## rock salt YP [Fm-3m]
TPSS results
volume: 22.8 Å³/atom
measured: volume = 22.69 Å³/atom (diffraction)

## α-quartz SiO2, -3% (0001) biaxial strain, out-of-plane dimension fixed
non-SCC DFTB (tight binding) results
energy relative to the unstrained cell: 5.617 meV/atom
mean in-plane stress, positive in tension: -2.628 GPa

## ScBP2 [P-3m1]
optB88-vdW results
density of states within about 0.2 eV of the Fermi level: 0.259 states/eV per atom

## bcc Sb
revPBE results
volume: 27.4 Å³/atom
measured: Sb (R-3m): volume = 30.14 Å³/atom (diffraction)

## NbRu2Al [P4/mmm], +6.75% shear strain between [110] and [001]
DFT-r2SCAN results
density of states within about 0.2 eV of the Fermi level: 0.294 states/eV per atom
mean Fermi velocity: 4.206 10⁵ m/s
energy relative to the unstrained cell: 22.53 meV/atom
shear stress: 7.322 GPa

## ordered In0.5Ga0.5P0.5As0.5 [P3m1]
DFT-PBE results
volume: 25.1 Å³/atom

## fcc Au
DFT-PBE results
elastic constant C44: 27.75 GPa
Poisson's ratio (Hill average): 0.434
longitudinal speed of sound in a polycrystal: 3.023 km/s
transverse speed of sound in a polycrystal: 1.035 km/s
elastic Debye temperature: 133.2 K
measured: C44 = 42.4 GPa (fcc, single crystal, 300 K), Poisson's ratio = 0.42, longitudinal speed of sound = 3.24 km/s (polycrystal, 295 K), transverse speed of sound = 1200 m/s, or 1.2 km/s (293 K, hard-drawn), Debye temperature = 165 K (compiled low-temperature limit)

## InGaS3 [C2/m]
DFT-PBE results
computed band gap: 0.29 eV
measured: InGaS3 (P61): band gap = 2.73 eV (imaging spectroscopic ellipsometry)

## LaTi2S4I [P4/mmm]
DFT (LDA) results
density of states within about 0.2 eV of the Fermi level: 0.576 states/eV per atom

## 15R-SiC, +1% biaxial strain parallel to (0001)
DFT-r2SCAN results
computed band gap: 2.29 eV
measured: unstrained SiC (15R, R3m): band gap = 2.9 eV (300 K)

## HfSiC2 [P63mc]
PET-MAD-S 1.6 (machine-learned potential) results
remark: without LO-TO splitting
highest zone-center phonon frequency: 892 cm-1

## MnCoTe2S2 [Pm]
PET-OMat-S (machine-learned potential) results
shear modulus (Hill average): 61.57 GPa
Young's modulus (Hill average): 156.7 GPa

## ordered Sn0.5Ge0.25Si0.25 [P-4m2], uniaxial strain ∥ [110]: -0.5%
DFT-r2SCAN results
computed smallest direct gap: 0.270 eV

## Ga4PAs2Sb [P3m1]
optB88-vdW results
volume: 25.0 Å³/atom

## alpha-NaH2N [Fddd]
DFT-PBE results
hole mass (harmonic mean over directions): 2.246 m_e

## TiW6 [Fmmm]
EAM (force field) results
shear modulus (Hill average): 128.3 GPa
Young's modulus (Hill average): 330.7 GPa

## ordered Al0.75In0.25P [P-43m]
DFT-PBEsol results
static dielectric constant: 11.3

## SrCaSi [Pnma]
DFT-r2SCAN results
computed smallest direct gap: 0.701 eV

## PbGe3Si2N8 [Pm], uniaxial strain ∥ [010]: -2.4%
DFT-PBE results
lattice constant a: 8.035 Å
lattice constant b: 3.033 Å
lattice constant c: 8.175 Å
density: 5.598 g/cm³
mean distance to the nearest neighbour: 1.811 Å
shortest distance from Pb to its first shell of neighbours: 2.089 Å

## CV2 [P-3m1], +1.5% biaxial strain parallel to (0001)
GFN1-xTB (tight binding) results
lowest optical phonon at the zone centre (negative if imaginary): 146.1 cm⁻¹

## Cs2PdAuF6 [Fm-3m]
WC results
density of states within about 0.2 eV of the Fermi level: 0.305 states/eV per atom

## ordered Ba0.5Sr0.5TiO3 [Amm2]
DFT-PBE results
formation energy: -3.11 eV/atom

## MgZn2O3 [Cm], Cm configuration, 44% heteroatomic pairs
DFT (LDA) results
lattice constant a: 11.63 Å
lattice constant b: 3.218 Å
lattice constant c: 7.555 Å
density: 4.928 g/cm³
mean distance to the nearest neighbour: 1.944 Å
β of the conventional cell: 104.4 °

## O'3-NaNiO2 [C2/m], -2.4% biaxial strain in the (001) plane
DFT-r2SCAN results
net magnetic moment: 0.25 μB/atom